Calculated properties

According to DFT (PBEsol), Mn3Ge (Pm-3m) (+4.5% shear strain between [001] and [110]) has a density of states within about 0.2 eV of the Fermi level of 1.135 states/eV per atom, a mean Fermi velocity of 1.828 10⁵ m/s, a spin polarisation near the Fermi level of 62.26 %, a largest spin moment on one atom of 1.668 μB, an energy relative to the unstrained cell of 10.38 meV/atom and a shear stress of 6.306 GPa. Experiment gives unstrained Mn3Ge (D0_19, P63/mmc) an ordered moment of 2.4 μB (for Mn, 77 K, composition Mn3.4Ge).
According to DFT (r2SCAN), tetragonal Hg8Ge (I4/mmm, no. 139) (in the Au8Ge lattice) (remark: doubtful) has a density of states within about 0.2 eV of the Fermi level of 0.254 states/eV per atom.
At the LDA (VWN) level, Pd6NiBi (P4/mmm) (+2% uniaxial strain along [001]) shows a density of states within about 0.2 eV of the Fermi level of 1.500 states/eV per atom, a spin polarisation near the Fermi level of -39.37 % and a largest spin moment on one atom of 0.671 μB.
According to DFT-LDA, hexagonal TaZr2C2 (P63/mmc, no. 194) has a density of states within about 0.2 eV of the Fermi level of 0.433 states/eV per atom.
At the DFT-LDA level, trigonal Hf2C (P-3m1, no. 164) (in the Nb2C lattice) shows a density of states within about 0.2 eV of the Fermi level of 0.548 states/eV per atom and a mean Fermi velocity of 3.400 10⁵ m/s.
According to DFT (r2SCAN), cubic ErZrCo2 (Fm-3m, no. 225) (ε_biax = +3% in the (110) plane) (remark: doubtful: the run may have ended in a false, metastable or unconverged electronic or spin state) has a density of states within about 0.2 eV of the Fermi level of 0.442 states/eV per atom, a mean Fermi velocity of 5.200 10⁵ m/s, a spin polarisation near the Fermi level of 32.16 % and a largest spin moment on one atom of 2.706 μB.
According to DFT (PBEsol), monoclinic CoPt3GeSi3 (Pm, no. 6) (ε_biax = -0.8% in the (010) plane) has a density of states within about 0.2 eV of the Fermi level of 0.275 states/eV per atom, an energy relative to the unstrained cell of 1.365 meV/atom and a mean in-plane stress, positive in tension of -1.946 GPa.
At the TPSS level, tetragonal Sr2Rh2GeSi (P4mm, no. 99) shows a density of states within about 0.2 eV of the Fermi level of 0.544 states/eV per atom.
At the DFT-LDA level, tetragonal U2Ir2Sn (P4/mbm, no. 127) shows a density of states within about 0.2 eV of the Fermi level of 2.191 states/eV per atom, a spin polarisation near the Fermi level of 57.85 % and a largest spin moment on one atom of 0.809 μB.
According to DFT-LDA, tetragonal UCoGa5 (P4/mmm, no. 123) (ε_biax = +1.5% in the (001) plane) has a density of states within about 0.2 eV of the Fermi level of 0.607 states/eV per atom, an energy relative to the unstrained cell of 5.148 meV/atom and a mean in-plane stress, positive in tension of 3.392 GPa.
At the DFT (PBEsol) level, rhombohedral Sn (R-3m, no. 166) shows a density of states within about 0.2 eV of the Fermi level of 0.544 states/eV per atom and a mean Fermi velocity of 12.76 10⁵ m/s.
At the DFT (r2SCAN) level, orthorhombic NbGeO4 (Cmmm, no. 65) (ε_biax = +1% in the (001) plane) shows a density of states within about 0.2 eV of the Fermi level of 0.239 states/eV per atom, an energy relative to the unstrained cell of 2.624 meV/atom and a mean in-plane stress, positive in tension of 4.518 GPa.
According to r²SCAN+rVV10, monoclinic NbSn2S6 (C2/m, no. 12) (+3% uniaxial deformation along [001], cell otherwise fixed) has a density of states within about 0.2 eV of the Fermi level of 0.197 states/eV per atom.
At the BEEF-vdW level, HfZrNi2Si4 (P4mm) (at 4 GPa) shows a density of states within about 0.2 eV of the Fermi level of 0.593 states/eV per atom.
According to DFT (PBEsol), Nb2IrAl5 (C2/m) has a density of states within about 0.2 eV of the Fermi level of 0.560 states/eV per atom.
At the DFT-LDA level, rhombohedral Ag2MoBr6 (R-3, no. 148) (+0.5% strain applied along the [11-20] axis) shows a density of states within about 0.2 eV of the Fermi level of 0.525 states/eV per atom, a spin polarisation near the Fermi level of 99.82 % and a largest spin moment on one atom of 1.729 μB.
According to DFT (PBEsol), Co2B (I4/mcm) has a density of states within about 0.2 eV of the Fermi level of 1.064 states/eV per atom, a spin polarisation near the Fermi level of -49.52 %, a largest spin moment on one atom of 0.902 μB, a magnetocrystalline anisotropy (positive for an easy axis) of 0.001 meV/atom, a magnetocrystalline anisotropy per volume (positive for an easy axis) of 0.017 MJ/m³ and an orbital moment of the most magnetic element of 0.033 μB. In the lab, it shows an ordered moment of 0.81 μB (single crystal, for Co, magnetometry).
At the hybrid DFT (HSE06) level, A15 V3Co (-2% strain applied along the [001] axis) shows a density of states within about 0.2 eV of the Fermi level of 0.345 states/eV per atom, an energy relative to the unstrained cell of 6.369 meV/atom and a uniaxial stress, positive in tension of -8.604 GPa.
At the DFT (PBEsol) level, hexagonal Hf3IrPdIn3 (P-6, no. 174) shows a density of states within about 0.2 eV of the Fermi level of 0.397 states/eV per atom.
At the DFT (r2SCAN) level, orthorhombic CrCu3 (Pmmn, no. 59) (in the CrRh3 lattice) shows a density of states within about 0.2 eV of the Fermi level of 0.457 states/eV per atom, a spin polarisation near the Fermi level of 8.51 % and a largest spin moment on one atom of 3.359 μB.
According to LAK, hcp Ni (P63/mmc, no. 194) has a density of states within about 0.2 eV of the Fermi level of 0.995 states/eV per atom, a mean Fermi velocity of 3.817 10⁵ m/s, a spin polarisation near the Fermi level of -74.76 % and a largest spin moment on one atom of 0.778 μB. Experimentally, Ni (Fm-3m) has an ordered moment of 0.62 μB (for Ni, neutron scattering).
According to mBEEF, Ca2MoRuO6 (C2/m) has a density of states within about 0.2 eV of the Fermi level of 0.510 states/eV per atom.
At the WC level, tetragonal UCo2Ge2 (I4/mmm, no. 139) (ε_biax = +2.4% in the (001) plane) (remark: doubtful: the cells may be in different spin or electronic states, so their differences needn't come from the stated change) shows a density of states within about 0.2 eV of the Fermi level of 2.307 states/eV per atom, a spin polarisation near the Fermi level of 38.34 % and a largest spin moment on one atom of 1.634 μB.
According to revTPSS, AgSn (R-3m) has a density of states within about 0.2 eV of the Fermi level of 0.320 states/eV per atom, a mean Fermi velocity of 12.99 10⁵ m/s and an energy relative to the CsCl type structure of -46.05 meV/atom.